ZnSc4Se2S (P2/m)
functional: DFT-r2SCAN
unscreened plasma frequency: 2.78 eV
RMS Fermi velocity: 4.12 ×10⁵ m/s
figure of merit ρ0λ: 27.5 ×10⁻¹⁶ Ω m²
plasma frequency along the direction where it is lowest: 2.47 eV
plasma frequency along the direction where it is highest: 2.97 eV
resistivity–mean free path product along the best axis: 24.5 ×10⁻¹⁶ Ω m²

Ba2CaB6O12 (No. 148)
functional: DFT-r2SCAN
Eg (r2SCAN, no SOC): 5.71 eV
lab value: optical gap = 6.97 eV (single crystal, UV transmission cutoff)

BaAs (No. 187)
functional: DFT-HSE06
calculated minimum vertical gap between the valence and conduction bands: 1.44 eV
calculated E_gap with SO coupling: 0.88 eV

Y3IrPtIn3 (No. 174)
functional: DFT-r2SCAN
calculated E_gap with SO coupling: 0.00 eV

Mg4AgIn2 (Cmmm)
functional: DFT-r2SCAN
shear modulus μ: 24.2 GPa
modulus of elasticity in tension: 62.0 GPa
negative ratio of transverse to axial strain: 0.28
ρ_calc: 4.57 g/cm3
bulk modulus (K): 45.8 GPa
universal anisotropy index A^U: 0.49

LaAuInGa (No. 216)
functional: DFT-r2SCAN
formation energy from the elements: -0.62 eV atom⁻¹

L12 CrPd3 (No. 221)
functional: DFT-r2SCAN
ħω_p (intraband, unscreened): 4.91 eV
first (lowest) plasmon energy: 8.32 eV
−ε1/ε2 at 633 nm: 0.86
αs (opaque sample): 29 %
T_lum (film thickness 10 nm): 32 %
average interband ε₂ between 800 and 2500 nm: 47

ReO3-type MoO3 (No. 221)
functional: DFT-r2SCAN
Eg (r2SCAN, no SOC): 0.19 eV
lab value: MoO3 (orthorhombic alpha-MoO3, Pnma): band gap = 3.2 eV

Sc5MgZn3 (P63/mcm)
functional: DFT-r2SCAN
closest Sc–Zn contact distance: 2.73 angstrom
distance between nearest magnesium atoms: 3.05 angstrom
distance between nearest scandium atoms: 3.05 angstrom

Ca2Zn4AlGe3 (No. 115)
functional: DFT-r2SCAN
bulk modulus: 70 GPa

Mg5TiPd6 (No. 65)
functional: DFT-r2SCAN
main component Vzz of the EFG tensor at Ti: 1.17 ×10²¹ V/m²
Ti-site field-gradient asymmetry parameter: 0.31
absolute value of the nuclear quadrupole coupling constant of titanium: 6.99 MHz
highest ν_NQR(Ti): 1.48 MHz

Rb2ScSi4O10F (No. 87)
functional: DFT-r2SCAN
4p-projected electron count per Rb site in the occupied bands: 6.0
Rb 4p-band center vs. VBM (occupied states): -8.37 eV
3d-projected electron count per Sc site in the occupied bands: 1.1
Sc 3d-band center vs. VBM (occupied states): -2.90 eV
3p-projected electron count per Si site in the occupied bands: 0.9
Si 3p-band center vs. VBM (occupied states): -4.74 eV

Ca2Pt4P3 (I-4m2)
functional: DFT-r2SCAN
lightness in the CIE L*a*b* color space: 72
CIELAB a*: 2
colour coordinate b*: 7
C* (CIELAB color): 8

Y2NiPtBi2 (No. 6)
functional: DFT-r2SCAN
6s-projected electron count per Bi site in the occupied bands: 1.6
centroid of the occupied Bi 6s PDOS (EF = 0): -11.74 eV
6p-projected electron count per Bi site in the occupied bands: 3.7
centroid of the occupied Bi 6p PDOS (EF = 0): -3.41 eV

KHgTlSe (F-43m)
functional: DFT-HSE06
calculated minimum vertical gap between the valence and conduction bands: 1.71 eV
calculated E_gap with SO coupling: 1.22 eV
calculated smallest direct gap including spin–orbit coupling (SOC): 1.22 eV

LiAlO2 (No. 92)
functional: r2SCAN+SOC
valence-band spin splitting Δv: 0.00 meV
spin-splitting energy ΔE (CB): 0.00 meV